ScNbO$_{4}$ (P2$_{1}$2$_{1}$2) by RPA@r²SCAN => formation enthalpy -3.23 eV atom⁻¹
ZrNbVMn (P4/mmm), m/n superlattice, m = 1, n = 1 by DFT-PBEsol => formation enthalpy 0.03 eV atom⁻¹
TiNbMoRu4Ag (P4mm), 2 + 2 superlattice by MS-PBEl => formation enthalpy -0.14 eV atom⁻¹
InGa$_{3}$PNAs$_{2}$ (Pm), m/n superlattice, m = 2, n = 2 by PET-OMat-S (machine-learned potential) => formation enthalpy -0.16 eV atom⁻¹
TaCo3 (I4/mmm) by DFT (LDA) (remark: doubtful: it includes the strain energy of another functional's geometry) => formation enthalpy -0.28 eV atom⁻¹
CoPdMnNi (R3m), 1 + 1 superlattice by DFT-HSE06 (remark: doubtful: it relaxed to a cell whose proportions differ from the given one's by over 8%) => formation enthalpy -0.22 eV atom⁻¹
cubic BaPbO3 (Pm-3m) by DFT (LDA) (remark: doubtful: it includes the strain energy of another functional's geometry) => formation enthalpy -2.08 eV atom⁻¹
RuO$_{2}$ (P4$_{2}$/mnm) by DFT-PBEsol => formation enthalpy -1.16 eV atom⁻¹ [experimental value: formation enthalpy -305 kJ/mol (tetragonal, 298 K)]
La4GeSi3 (Pmm2) by WC (remark: doubtful: it includes the strain energy of another functional's geometry) => formation enthalpy -0.78 eV atom⁻¹
SrRhNiBiSb (Pma2), m/n superlattice, m = 2, n = 2 by mBEEF (remark: doubtful: it includes the strain energy of another functional's geometry) => formation enthalpy -0.60 eV atom⁻¹
CaYSeS (P4/mmm), m/n superlattice, m = 1, n = 1 by DFT-PBEsol => formation enthalpy -2.04 eV atom⁻¹
ZrTiNi2Pd2 (Cmmm), 1 + 1 superlattice by DFT-r2SCAN => formation enthalpy -0.46 eV atom⁻¹
NiPtZn6 (P4/nmm), 2 + 2 superlattice by optB88-vdW => formation enthalpy -0.37 eV atom⁻¹
SrLaAu$_{4}$Sn$_{4}$ (P4/nmm), m/n superlattice, m = 2, n = 2 by DFT-PBEsol => formation enthalpy -0.64 eV atom⁻¹
Nb$_{5}$Pd (P4/mmm) by PET-OMAD-S (machine-learned potential) => formation enthalpy -0.09 eV atom⁻¹
Na$_{2}$SrSe$_{2}$ (P$\bar{3}$m1) by PET-OMat-S (machine-learned potential) => formation enthalpy -1.45 eV atom⁻¹
Ti$_{2}$Co$_{2}$SiGe (Pmc2$_{1}$), m/n superlattice, m = 4, n = 4 by PET-OMat-S (machine-learned potential) => formation enthalpy -0.72 eV atom⁻¹
NaAgCdSeS (P3m1), 1 + 1 superlattice by DFT-PBEsol => formation enthalpy -0.57 eV atom⁻¹
TaFe$_{2}$Ni$_{2}$Zn (P$\bar{4}$m2), m/n superlattice, m = 2, n = 2 by MACE-MPA-0 (machine-learned potential) => formation enthalpy -0.13 eV atom⁻¹
LiNaTaNbSe$_{6}$ (Cm), m/n superlattice, m = 1, n = 1 by AM05 (remark: doubtful: it includes the strain energy of another functional's geometry) => formation enthalpy -0.63 eV atom⁻¹
IrGe (P63/mmc) by DFT-PBEsol => formation enthalpy -0.27 eV atom⁻¹ [experimental value: IrGe (Pnma): formation enthalpy -66.2 kJ/mol (by direct synthesis calorimetry)]
Na2SrSeS (P3m1), 3 + 3 superlattice by SOGGA => formation enthalpy -1.40 eV atom⁻¹
Fe$_{2}$CoAl$_{4}$ (I4/mmm) by DFT-PBEsol => formation enthalpy -0.35 eV atom⁻¹
Fe$_{3}$N (P6$_{3}$22) by DFT-PBEsol (remark: doubtful) => formation enthalpy -0.18 eV atom⁻¹